DFT results

tolovkite (IrSbS) (P213); r2SCAN+rVV10; volume per atom 18.5 Å³/atom [expt.: IrSbS (Pca21): volume 18.23 Å³/atom (diffraction)]